First-principles data

orthorhombic C$_{4}$H$_{11}$NO$_{2}$Te (space group Pmn2$_{1}$, no. 31) was studied in SevenNet-0+D3(BJ) (machine-learned potential) (remark: doubtful: it relaxed to a cell whose proportions differ from the given one's by over 8%), where its V/N equals 9 Å³ per atom.
Within PET-OMAD-S (machine-learned potential), rhombohedral Sc$_{2}$C$_{3}$N$_{6}$ (space group R-3c, no. 167) is found to have a V/N of 13 Å³ per atom.
tetragonal SiGe$_{4}$C$_{3}$ (space group I-42m, no. 121) (+4.5% (100) biaxial strain) was studied in vdW-DF, where its V/N equals 16 Å³ per atom.
cubic MgTaPt$_{2}$ (space group Fm-3m, no. 225) was studied in MACE-MPA-0 (machine-learned potential), where its V/N equals 17 Å³ per atom.
Within MACE-MPA-0 (machine-learned potential), monoclinic Cu$_{4}$Hf$_{2}$Te$_{5}$S (space group Cm, no. 8) is found to have a V/N of 25 Å³ per atom.
tetragonal Ga$_{2}$TeS (space group P4/mmm, no. 123) (under 2 GPa) was studied in DFT (LDA), where its V/N equals 20 Å³ per atom.
triclinic C$_{12}$H$_{4}$F$_{4}$Cl$_{2}$O$_{2}$ (space group P-1, no. 2) was studied in r2SCAN+D3(BJ), where its V/N equals 12 Å³ per atom.
InSb (space group Cmcm) (+1% biaxial strain in the (100) plane) was studied in DFT-r2SCAN, where its V/N equals 29 Å³ per atom. In the lab, unstrained InSb (F-43m) shows a volume of 34.12 Å³/atom (diffraction).
triclinic C$_{4}$H$_{12}$F$_{4}$O$_{2}$Se$_{2}$Sn$_{2}$ (space group P-1, no. 2) (under 2 GPa) was studied in r2SCAN+D3(BJ)-ATM, where its V/N equals 11 Å³ per atom.
ZrFeCoSi (space group P4222) was studied in PET-OMat-S (machine-learned potential), where its V/N equals 13 Å³ per atom.
Within DFT-PBEsol, tetragonal WSb$_{2}$ (space group I4/mcm, no. 140) is found to have a V/N of 21 Å³ per atom.
Within GFN1-xTB (tight binding), Si5Ge6C (space group Pm) (at 6 GPa) is found to have a V/N of 20 Å³ per atom.
Within DFT-PBEsol, BeMg3Te4 (space group P-4m2) is found to have a V/N of 30 Å³ per atom.
Within DFT-PBEsol, trigonal Y$_{3}$PtCd$_{2}$ (space group P-3m1, no. 164) is found to have a V/N of 23 Å³ per atom.
Within CHGNet 0.3.0 (machine-learned potential), orthorhombic CuAg$_{3}$V$_{4}$O$_{12}$ (space group Immm, no. 71) (+3% (001) biaxial strain) is found to have a V/N of 11 Å³ per atom.
monoclinic ScOBr (space group C2/m, no. 12) was studied in r2SCAN+D3(BJ), where its V/N equals 20 Å³ per atom. As measured, ScOBr (Pmmn) has a volume of 20.36 Å³/atom (293 K, diffraction).
Within MACE-MPA-0 (machine-learned potential), orthorhombic TiSiGe (space group Fdd2, no. 43) (uniaxial strain ε = +3% along [100]) is found to have a V/N of 15 Å³ per atom.
monoclinic NiIr$_{2}$Se$_{4}$ (space group C2/m, no. 12) was studied in PET-OMat-S (machine-learned potential), where its V/N equals 19 Å³ per atom.
Within DFT-r2SCAN, tetragonal FeNi$_{3}$ (space group I4/mmm, no. 139) is found to have a V/N of 11 Å³ per atom. In experiments on FeNi3 (Pm-3m), the volume is 11.14 Å³/atom (diffraction).
tetragonal Ta$_{4}$RhIn (space group I422, no. 97) was studied in DFT-PBEsol, where its V/N equals 18 Å³ per atom.
Ga7AlTe3Se5 (space group P3m1) (at 2 GPa) was studied in PET-OMAD-S+D3(BJ) (machine-learned potential), where its V/N equals 24 Å³ per atom.
Ti6Al2O (space group P-3m1) (at 9 GPa) was studied in DFT-PBEsol, where its V/N equals 14 Å³ per atom.
Within DFT-PBEsol, monoclinic Al$_{2}$Si$_{2}$S$_{5}$O (space group Cm, no. 8) is found to have a V/N of 17 Å³ per atom.
Within DFT-PBEsol, rhombohedral Y$_{3}$ScO$_{6}$ (space group R-3, no. 148) (uniaxial strain ε = +1.5% along [0001]) is found to have a V/N of 14 Å³ per atom.